r²SCAN predicts that LaCu2BiO2S2 in P4mm has a mean electron effective mass of 0.29 m_e. BLYP gives TiAgF6 in P-1 (+1.5% biaxial strain in the (001) plane, other dimensions held) a largest spin moment on one atom of 0.604 μB. HSE06 gives Mg3MnFe2Pt6 in Cmmm, No. 65 (remark: not the ground state) a calculated band gap of 0.00 eV. MACE-MPA-0 (machine-learned potential) gives AgGeP2 in I-42d, No. 122 a formation energy of 0.07 eV/atom. SevenNet-l3i5 (machine-learned potential) predicts that ordered Cd0.5Zn0.5Se in P-4m2, No. 115 (under biaxial strain of +2% in the (001) plane) has a volume of 27.0 Å³/atom. GGA-PBEsol gives YTeF in P-6m2, No. 187 (remark: doubtful: two programs disagree under PBEsol) a mean lattice thermal conductivity at 300 K of 5.179 W/(m K), a lattice thermal conductivity across the c axis at 300 K of 4.639 W/(m K) and a mean lattice thermal conductivity at 300 K with a single isotope of each element of 5.280 W/(m K). r²SCAN predicts that Y2TeSeH2 in P-6m2, No. 187 has a volume of 18.1 Å³/atom. optB88-vdW predicts that GaAl3P3N in Pmm2 has a hole mass (harmonic mean over directions) of 0.328 m_e. rVV10 predicts that Bi2SSeTe in P21/m, No. 11 has a shear modulus (Hill average) of 17.53 GPa, a Young's modulus (Hill average) of 44.39 GPa and a Poisson's ratio (Hill average) of 0.266. r2SCAN+rVV10 gives Mn2AlB2 MAB phase (+1% uniaxial strain parallel to [100]) a calculated band gap of 0.00 eV. Measurements on unstrained Mn2AlB2 (Cmmm) find a band gap of 0 eV (metallic, no gap). GGA-PBEsol gives YbHgSn in P63mc, No. 186 (under biaxial strain of +1% in the (0001) plane) a volume of 25.1 Å³/atom. GGA-PBEsol predicts that BaB2GeO6 in R-3, No. 148 (+1.5% uniaxial strain parallel to [0001]) has an energy relative to the unstrained cell of 0.665 meV/atom and a uniaxial stress, positive in tension of 1.233 GPa.